Be<sub>2</sub>(BO<sub>3</sub>)Br (R32) / HSE06 / calculated band gap: 6.33 eV
KCu<sub>3</sub>O<sub>4</sub> (Cmmm) / r2SCAN / calculated band gap: 0.33 eV
LuAsO<sub>4</sub> (lutetium arsenate) (P2/c) / HSE06 / calculated band gap: 4.53 eV
marcasite lithium superoxide / HSE06 / calculated band gap: 2.22 eV
Mg<sub>3</sub>NiAs<sub>2</sub> (P-3m1) / HSE06 / calculated band gap: 0.31 eV
IrCu<sub>3</sub>H<sub>6</sub> (P6<sub>3</sub>22) / r2SCAN / calculated band gap: 1.54 eV
tetragonal KN3 (I4/mcm) / HSE06 / calculated band gap: 5.53 eV
ordered Ba<sub>0.5</sub>Ca<sub>0.5</sub>TiO<sub>3</sub> (R3m) / HSE06 / calculated band gap: 3.86 eV
HgPtF6 (R-3) / HSE06 / calculated band gap: 3.86 eV
Ag<sub>5</sub>BiSe<sub>4</sub> (P2/c) / HSE06 / calculated band gap: 1.18 eV
Li2HfTeO6 (R3) / r2SCAN+rVV10 / calculated band gap: 4.00 eV [lab value: band gap = 3.98 eV (powder)]
KMoF<sub>3</sub> (I4/mcm) / HSE06 / calculated band gap: 2.25 eV
Cs2NaLaF6 (Fm-3m, No. 225) / PBE / calculated band gap: 6.56 eV
TlInI2 (Amm2) / HSE06 / calculated band gap: 1.96 eV
Ra<sub>2</sub>BaTeO<sub>6</sub> (Fm-3m) / HSE06 / calculated band gap: 5.11 eV
Ti<sub>6</sub>ZnGe (Fm-3m) / r2SCAN / calculated band gap: 0.00 eV